First-principles data

r2SCAN meta-GGA run on GaFe3 (Fm-3m, #225), in the Fe3Si lattice finished: density of states within about 0.2 eV of the Fermi level = 0.794 states/eV per atom, mean Fermi velocity = 3.351 10⁵ m/s, spin polarisation near the Fermi level = -51.39 %, largest spin moment on one atom = 2.466 μB [measured: unstrained GaFe3 (Fm-3m): ordered moment 1.7 μB (for Fe)]
DFT (PBEsol) run on NbSSe, sheet, +1% biaxial strain in its plane finished: density of states within about 0.2 eV of the Fermi level = 0.909 states/eV per atom, energy relative to the unstrained cell = 2.520 meV/atom, mean in-plane stress, positive in tension = 1.339 N/m
DFT (PBEsol) run on NiPdCo (P3m1, #156), (11-20) in-plane biaxial strain of -1.5% finished: density of states within about 0.2 eV of the Fermi level = 1.181 states/eV per atom, mean Fermi velocity = 3.068 10⁵ m/s, spin polarisation near the Fermi level = -71.77 %, largest spin moment on one atom = 1.790 μB, energy relative to the unstrained cell = 6.844 meV/atom, mean in-plane stress, positive in tension = -6.032 GPa
DFT (PBE) run on Al3CuIr (P3m1, #156), (10-10) in-plane biaxial strain of -1.2% finished: density of states within about 0.2 eV of the Fermi level = 0.204 states/eV per atom, energy relative to the unstrained cell = 4.132 meV/atom, mean in-plane stress, positive in tension = -3.452 GPa
vdW-DF-C09 run on L10 PtPd (P4/mmm), -1.5% biaxial strain in the (001) plane, other dimensions held finished: density of states within about 0.2 eV of the Fermi level = 1.736 states/eV per atom, energy relative to the unstrained cell = 11.35 meV/atom, mean in-plane stress, positive in tension = -8.745 GPa
DFT (PBE) run on Mn2CaPAs (P3m1, #156), 2 GPa (remark: doubtful) finished: density of states within about 0.2 eV of the Fermi level = 0.364 states/eV per atom
revPBE run on Bi2Cr2BaO (P4/mmm, #123) finished: density of states within about 0.2 eV of the Fermi level = 0.655 states/eV per atom, spin polarisation near the Fermi level = 80.64 %, largest spin moment on one atom = 2.759 μB
DFT (PBEsol) run on B8 aluminum phosphide, (0001) in-plane biaxial strain of +0.5% finished: density of states within about 0.2 eV of the Fermi level = 0.159 states/eV per atom, mean Fermi velocity = 6.063 10⁵ m/s, energy relative to the unstrained cell = 0.638 meV/atom, mean in-plane stress, positive in tension = 1.086 GPa
DFT-LDA run on Pb2SiC2 (R3m, #160) (remark: doubtful) finished: density of states within about 0.2 eV of the Fermi level = 0.302 states/eV per atom
DFT (PBE) run on CuCdGe2O6 (R3, #146) finished: density of states within about 0.2 eV of the Fermi level = 0.355 states/eV per atom, spin polarisation near the Fermi level = -99.86 %, largest spin moment on one atom = 0.601 μB
DFT-LDA run on 1T-titanium diselenide, (0001) in-plane biaxial strain of +3% finished: density of states within about 0.2 eV of the Fermi level = 0.319 states/eV per atom, mean Fermi velocity = 3.557 10⁵ m/s, energy relative to the unstrained cell = 16.31 meV/atom, mean in-plane stress, positive in tension = 4.233 GPa
DFT-LDA run on ZrNbS2Te2, sheet, biaxial in-plane strain ε = -1.2% finished: density of states within about 0.2 eV of the Fermi level = 0.598 states/eV per atom
DFT (PBE) run on Zn2CaNSb (Pmmm, #47), 1.5 GPa finished: density of states within about 0.2 eV of the Fermi level = 0.277 states/eV per atom
DFT (PBEsol) run on AlCuNiRu (P4mm, #99) finished: density of states within about 0.2 eV of the Fermi level = 1.001 states/eV per atom
DFT (PBEsol) run on Co3NiSiSn (P3m1, #156), in the Co3NiSiGe lattice finished: density of states within about 0.2 eV of the Fermi level = 0.865 states/eV per atom
DFT (PBE) run on Ti2Ta2Si3Ge (Pm, #6), in the W2Ti2Si3Ge lattice finished: density of states within about 0.2 eV of the Fermi level = 0.595 states/eV per atom
r²SCAN+SOC run on AlB2-type thorium disilicide finished: density of states within about 0.2 eV of the Fermi level = 0.459 states/eV per atom, mean Fermi velocity = 6.501 10⁵ m/s, energy relative to the I41/amd structure = -12.19 meV/atom
r²SCAN+rVV10 run on Hg2AuBi (F-43m), at 3 GPa finished: density of states within about 0.2 eV of the Fermi level = 0.483 states/eV per atom, mean Fermi velocity = 8.432 10⁵ m/s
WC run on HfTiN2 (P4/mmm) finished: density of states within about 0.2 eV of the Fermi level = 0.399 states/eV per atom, mean Fermi velocity = 7.573 10⁵ m/s
DFT (PBEsol) run on ZrAs (Fm-3m) finished: density of states within about 0.2 eV of the Fermi level = 0.491 states/eV per atom, mean Fermi velocity = 7.413 10⁵ m/s, energy relative to the P63/mmc structure = 68.74 meV/atom
DFT-LDA run on ordered Zr0.5Ti0.5N (P4/mmm, #123) finished: density of states within about 0.2 eV of the Fermi level = 0.392 states/eV per atom, mean Fermi velocity = 7.706 10⁵ m/s, energy relative to the C2/m structure = 23.17 meV/atom
rSCAN run on NdAu2Ge2 (I4/mmm), on the lattice of NdAu2Si2 finished: density of states within about 0.2 eV of the Fermi level = 0.758 states/eV per atom, spin polarisation near the Fermi level = 64.99 %, largest spin moment on one atom = 2.880 μB
DFT-LDA run on VS2, sheet, +1.5% uniaxial strain in its plane, at right angles to a shortest lattice vector finished: density of states within about 0.2 eV of the Fermi level = 0.772 states/eV per atom, energy relative to the unstrained cell = 1.889 meV/atom, uniaxial stress, positive in tension = 1.497 N/m
DFT (PBE) run on Zn3Cd3C2Te2 (Cmm2, #35), under biaxial strain of +3.6% in the (001) plane, other dimensions fixed (remark: doubtful) finished: density of states within about 0.2 eV of the Fermi level = 0.237 states/eV per atom
DFT (PBE) run on SnVS4 (Cmmm, #65), 3 GPa finished: density of states within about 0.2 eV of the Fermi level = 0.370 states/eV per atom, spin polarisation near the Fermi level = 62.59 %, largest spin moment on one atom = 1.480 μB
DFT (PBEsol) run on CuCoFeCr (F-43m, #216) (remark: doubtful) finished: density of states within about 0.2 eV of the Fermi level = 1.664 states/eV per atom, mean Fermi velocity = 0.999 10⁵ m/s, spin polarisation near the Fermi level = 42.37 %
DFT-LDA run on Cu2NiPbS4 (I-4), +0.8% uniaxial strain along [001] finished: density of states within about 0.2 eV of the Fermi level = 0.682 states/eV per atom
DFT-LDA run on LiGe3O4 (Cmmm), at 20 GPa finished: density of states within about 0.2 eV of the Fermi level = 0.190 states/eV per atom
DFT (PBE) run on Zn2MnLa (P4/mmm, #123), (001) in-plane biaxial strain of -2.25% finished: density of states within about 0.2 eV of the Fermi level = 0.730 states/eV per atom, mean Fermi velocity = 3.993 10⁵ m/s, spin polarisation near the Fermi level = -5.59 %, largest spin moment on one atom = 3.277 μB
DFT (PBE) run on L10 CuNi (P4/mmm, #123) (remark: doubtful) finished: density of states within about 0.2 eV of the Fermi level = 1.207 states/eV per atom
DFT (PBEsol) run on zirconium nitride (ZrN) (P6_3/mmc, #194), (0001) in-plane biaxial strain of -4.5% finished: density of states within about 0.2 eV of the Fermi level = 0.310 states/eV per atom, energy relative to the unstrained cell = 92.21 meV/atom, mean in-plane stress, positive in tension = -28.84 GPa
DFT (PBE) run on Ni3Mn3SbP2 (P-6, #174), (0001) in-plane biaxial strain of -1.2% finished: density of states within about 0.2 eV of the Fermi level = 0.687 states/eV per atom, spin polarisation near the Fermi level = -31.87 %, largest spin moment on one atom = 2.441 μB, energy relative to the unstrained cell = 2.623 meV/atom, mean in-plane stress, positive in tension = -2.899 GPa